formula  symmetry  case  expt.  functional  result
rock-salt sodium hydride  -  under biaxial strain of +2% in the (001) plane  unstrained NaH (Fm-3m): volume 14.53 Å³/atom (diffraction)  r²SCAN  volume 14 A^3/atom
kalsilite KAlSiO4  P31c  under biaxial strain of -2% in the (0001) plane  -  GLLB-SC  conduction-band effective mass 0.54 m₀